First-principles data

When LuSbO$_{2}$ (space group No. 12) is calculated with optPBE-vdW, the mean density of states in a window of roughly ±0.4 eV centred on E$_{F}$ is 0.188 states/eV per atom.
When LaYCdZn intermetallic (space group No. 99) is calculated with N12, the theoretical band gap is 0.00 eV.
We ran DD-r2SCANH on pyrite-type ZnO$_{2}$ ((001)-plane biaxial strain: -4.5%) and found that its theoretical band gap is 5.66 eV. In experiments on ZnO2 (Pa-3), the band gap is 4.6 eV (nanostructure, optical absorption).
When RbAgZnS$_{2}$ (rubidium silver zinc sulfide) (space group No. 15) (lattice fixed to that of RbNaZnS$_{2}$) is calculated with r²SCAN (remark: without LO-TO splitting), the maximum zone-center phonon frequency (no LO-TO splitting) is 298 cm⁻¹.
When KRbMg$_{2}$As$_{2}$ (potassium rubidium magnesium arsenide) (space group No. 99) is calculated with PBEsol+D3, the mean atomic volume is 26.8 A^3/atom.
We ran LDA on Sr$_{2}$AuSb (strontium gold antimonide) (space group No. 123) and found that its ΔE$_{f}$ is -0.88 eV/atom.
When CaSnN2 (calcium tin nitride) (space group #122) is calculated with PBEsol, the hole conductivity effective mass (directional harmonic mean) is 0.665 mₑ.
When In$_{3}$GaP$_{3}$As (space group No. 8) is calculated with HSE06, the lowest ω$_{opt}$(Γ) (< 0 if imaginary) is 53.80 cm⁻¹.
When CoPt$_{3}$O$_{6}$ (cobalt platinum oxide) (space group No. 65) (pressure: 4 GPa) is calculated with HSE06 (remark: not the ground state; without LO-TO splitting), the maximum zone-center phonon frequency (no LO-TO splitting) is 792 cm⁻¹.
When Ba$_{2}$Au$_{2}$Zn intermetallic (space group No. 71) (lattice fixed to that of Ba$_{2}$Rh$_{2}$Zn) is calculated with HSE06, the theoretical band gap is 0.00 eV.
When rhombohedral BaTiO$_{3}$ ((10$\bar{1}$0)-plane biaxial strain: +2%) is calculated with AM05, the theoretical band gap is 2.41 eV. Experimentally, unstrained BaTiO3 (phase not stated) has a band gap of 3.41 eV (polycrystal, thermal gap extrapolated to 0 K from high-temperature redox enthalpies, high-temperature equilibrium conductivity).
We ran PET-OMat-S (machine-learned potential) on LaNi$_{2}$In$_{2}$B (lanthanum nickel indium boride) (space group No. 123) and found that its lowest ω$_{opt}$(Γ) (< 0 if imaginary) is -73.30 cm⁻¹.